Calculated properties

Compound, Symmetry, Theory, Cell volume per atom [Å³/atom], experiment
Cu2YbSi2, I4/mmm, DFT-r2SCAN, 15.5, -
PtGeF6, R-3, DFT-r2SCAN, 12.7, -
CoCrVO7, P-1, r2SCAN+U, 12.5, -
Au3PtCs5, Aea2, DFT-r2SCAN, 41.9, -
Zr2RhIrSn2, P-4m2, DFT-r2SCAN, 21.3, -
CoSi2O5, Cccm, r2SCAN+U, 14.6, -
PtGeAs, P213, DFT-r2SCAN, 18.4, -
ZnSr2Ge2O7 melilite, -, DFT-r2SCAN, 14.8, volume 14.84 Å³/atom (diffraction)
LiB (lithium monoboride), P63/mmc, DFT-PBE, 10.8, -
K2O7Cl, Pmn21, DFT-r2SCAN, 17.5, -
Tm4N2S3, C2/m, DFT-r2SCAN, 20.1, -
VIrSr2O6, C2/m, DFT-r2SCAN, 11.7, -
ThCs4O4, I4/mmm, DFT-r2SCAN, 22.6, -
pyrargyrite (silver thioantimonite), R3c, DFT-PBE, 23.8, volume 21.91 Å³/atom (diffraction)
AgCuS, Cmcm, r2SCANh, 19.4, volume 18.00 Å³/atom (diffraction)
AuHgRbI6, I-4m2, HSEsol, 48.5, -
SiAsH, R3, DFT-r2SCAN, 18.6, -
Be3SrO4, P-62c, DFT-PBE, 10.4, volume 10.21 Å³/atom (diffraction)
Na2AcCmPo4, R-3m, DFT-r2SCAN, 37.4, -
CsCoP, P4/nmm, DFT-r2SCAN, 30.1, -
Co4Zr5Sc3Si8, Pmm2, DFT-r2SCAN, 15.8, -
PtTa3B4, P-6m2, DFT-PBE, 11.3, -
C3O3N3Cl3, R32, r2SCAN+D4, 16.9, -
Ir7Ta2B, C2/m, DFT-PBE, 14.3, -